Calculated properties

PET-OMAD-S (machine-learned potential) gives N5Nb3Ru2 (space group R-3m) an elastic constant C44 of 131.0 GPa, a Poisson's ratio (Hill average) of 0.311, a longitudinal speed of sound in a polycrystal of 6.955 km/s, a transverse speed of sound in a polycrystal of 3.644 km/s and an elastic Debye temperature of 561.5 K.

PET-OMat-S (machine-learned potential) gives Nb2NiCo3 (space group P63/mmc) an elastic constant C44 of 51.94 GPa, a Poisson's ratio (Hill average) of 0.327, a longitudinal speed of sound in a polycrystal of 5.706 km/s, a transverse speed of sound in a polycrystal of 2.896 km/s and an elastic Debye temperature of 413.4 K.

revPBE+D3(BJ) gives fcc aluminium an elastic constant C44 of 52.62 GPa. In experiments on it, the C44 is 28.4 GPa (fcc, single crystal, 298 K).

PET-OMat-S (machine-learned potential) predicts that Co6Ge5SnZr (space group P-6m2) has an elastic constant C44 of 64.35 GPa.

DFT-PBEsol predicts that bcc wolfram has an elastic constant C44 of 151.0 GPa, a Poisson's ratio (Hill average) of 0.292, a longitudinal speed of sound in a polycrystal of 5.242 km/s, a transverse speed of sound in a polycrystal of 2.839 km/s and an elastic Debye temperature of 376.9 K. Experimentally, it has a C44 of 160 GPa (bcc), a Poisson's ratio of 0.28 (bcc), a longitudinal speed of sound of 5.2 km/s (298 K), a transverse speed of sound of 2887 m/s, or 2.887 km/s (293 K, annealed) and a Debye temperature of 310 K (3-layer polytype, calorimetric, fitted where Cm = half of 3R).

SevenNet-0 (machine-learned potential) predicts that Ge2HfO6Zr (space group R3m) has an elastic constant C44 of 30.86 GPa, a Poisson's ratio (Hill average) of 0.327, a longitudinal speed of sound in a polycrystal of 4.998 km/s, a transverse speed of sound in a polycrystal of 2.536 km/s and an elastic Debye temperature of 346.4 K.

DFT-PBE predicts that bcc niobium metal has an elastic constant C44 of 15.50 GPa, a Poisson's ratio (Hill average) of 0.426, a longitudinal speed of sound in a polycrystal of 4.911 km/s, a transverse speed of sound in a polycrystal of 1.759 km/s and an elastic Debye temperature of 226.7 K. As measured, it has a C44 of 28.5 GPa (300 K), a Poisson's ratio of 0.38 (annealed), a longitudinal speed of sound of 5100 m/s, or 5.1 km/s (bcc, 293 K), a transverse speed of sound of 2.1 km/s (polycrystal, 293 K) and a Debye temperature of 275 K (low-temperature value).

DFT-PBE gives HgSeTeZn (space group R3m) (remark: doubtful) an elastic constant C44 of 15.07 GPa, a Poisson's ratio (Hill average) of 0.341, a longitudinal speed of sound in a polycrystal of 3.037 km/s, a transverse speed of sound in a polycrystal of 1.493 km/s and an elastic Debye temperature of 160.6 K.

EAM (force field) predicts that CuMo3TaW (space group R3m) has an elastic constant C44 of 89.26 GPa.

DFT-PBEsol predicts that AsBr2RbSn2 (space group P-6m2) has an elastic constant C44 of 19.26 GPa, a Poisson's ratio (Hill average) of 0.319, a longitudinal speed of sound in a polycrystal of 3.131 km/s, a transverse speed of sound in a polycrystal of 1.614 km/s and an elastic Debye temperature of 171.0 K.

PET-OMat-S (machine-learned potential) gives Fe2CoZn (space group P4/mmm) (on the lattice of Fe2CoAl) an elastic constant C44 of 96.18 GPa and a Poisson's ratio (Hill average) of 0.337.

DFT-r2SCAN gives B1 zirconium mononitride an elastic constant C44 of 123.7 GPa, a Poisson's ratio (Hill average) of 0.253, a longitudinal speed of sound in a polycrystal of 8.094 km/s, a transverse speed of sound in a polycrystal of 4.656 km/s and an elastic Debye temperature of 671.2 K. In the lab, it shows a C44 of 138 GPa (rock salt), a Poisson's ratio of 0.26 and a Debye temperature of 515 K (B1, calorimetric, computed per mole of metal atoms only, low-temperature specific heat).